At the DFT-PBEsol level, Hf3ZrO8 (P-4m2) (remark: doubtful) shows a lattice thermal conductivity in the c direction at 300 K of 2.874 W/m-K.

At the DFT-PBEsol level, MgBeZn4S6 (P3m1) shows an effective mass of electrons of 0.20 m₀.

At the DFT-HSE06 level, Ca2N2S (C2/c) (+0.8% uniaxial strain along [010]) shows a strain energy E_s of 0.139 meV per atom and a uniaxial stress (tension positive) of 0.305 GPa.

According to DFT-HSE06, Ca2HgSSe2 (Cmc21) has a calculated band gap of 2.4 eV.

According to optB88-vdW, B2 NiAl (Pm-3m) has an electronic density of states near the Fermi level (within about 0.2 eV) of 0.412 states/eV per atom and an avg. Fermi velocity v_F of 7.133 10⁵ m/s.

At the r2SCAN+SOC level, AlGeSb (P-3m1) (on the lattice of GaGeSb) shows an electronic density of states near the Fermi level (within about 0.2 eV) of 0.047 states/eV per atom.

At the DFT-PBEsol level, SrCd2Ge2 (I4/mmm) shows a ρλ product along [001] of 10.91 10⁻¹⁶ Ω m².

At the DFT-r2SCAN level, YGa3N4 (Pmm2) (on the lattice of InGa3N4) shows a static ε_r of 11.

According to rMS-RPBEl, V4SiTe8 (F-43m) has a magnetic moment of 0.3 μB/atom.

Experiment gives Zr2Co (I4/mcm) a volume of 18.62 Å³/atom (diffraction). According to DFT-r2SCAN, Zr2Co (I4/mcm) has an atomic volume of 18 Å³ per atom.

According to PBEsol+DMFT, MnPt2Ni9 (P-3m1) has a largest screened d-shell local moment in the paramagnetic phase of 3.809 μ_B and a largest equal-time local magnetic moment of any d shell of 3.918 μ_B.

At the HISS level, Zn2PdNi (P4/mmm) shows an isotropic shear modulus μ (Hill approximation) of 74.90 GPa, a VRH Young's modulus of 193.4 GPa, a second-order elastic constant C11 of 239.4 GPa, a second-order elastic constant C12 of 93.02 GPa, a second-order elastic constant C13 of 127.8 GPa and a second-order elastic constant C33 of 213.7 GPa.